Calculated properties

Formula  Symmetry  System  Method  Remark  Result  measured
YNiGe  Pnma, orthorhombic  lattice constants ordered as b < a < c  r2SCAN  -  lattice constant a 6.933 Å; lattice constant b 4.209 Å; lattice constant c 7.250 Å  a = 6.9, b = 4.203, c = 7.287 Å (Guinier powder X-ray diffraction, on the paper's own axes)
Zn-Zr codoped zincblende AlN with 25% and 25% of the cations replaced, respectively  -  zero stress, one Al24Zn12Zr12N48 special quasirandom structure (SQS)  PBEsol  not checked against measurements  lattice constant a 4.569 Å  -
anatase TiO2 supercell of 8 formula units with 2 Ti replaced by In and 2 H added interstitially  -  energetically preferred among sampled configurations, mechanically free, P1 structure, axes a ≤ b of the anatase parent cell  r2SCAN+rVV10  not checked against measurements  lattice constant a 3.781 Å; lattice constant b 3.799 Å; lattice constant c 10.196 Å; volume per formula unit 36.61 Å³; largest deviation of a cell angle from 90° 1.3 degrees  -
ZrO2 (Pca2₁)  -  (011) thin film under +1% biaxial strain  PBEsol  not checked against measurements  lattice constant a 5.309 Å; lattice constant b 5.051 Å; lattice constant c 5.078 Å  -
o-Hf0.5Zr0.5O2 (Pca2₁, polar) with 1.56% of O sites vacant and uncompensated  -  (111)-oriented film at +2% biaxial strain, single Hf16Zr16O63 special quasirandom structure  LDA  not checked against measurements  lattice constant a 5.241 Å; lattice constant b 5.039 Å; lattice constant c 5.038 Å  -
rock salt GaN with Er on 8.33% of the cation sites  -  stress-free, one quasi-random Ga44Er4N48 cell  r2SCAN+rVV10  not checked against measurements  lattice constant a 4.277 Å  -
zinc blende GaN with Er on 33.3% of the cation sites  -  stress-free, one quasi-random Ga32Er16N48 cell  r2SCAN+rVV10  not checked against measurements  lattice constant a 4.720 Å  -
random wurtzite Zn0.917Cd0.083O alloy  -  -  r2SCAN  -  lattice constant a 3.266 Å; lattice constant c 5.250 Å; mean Cd-O bond length 2.175 Å; mean O-Zn bond length 1.975 Å  -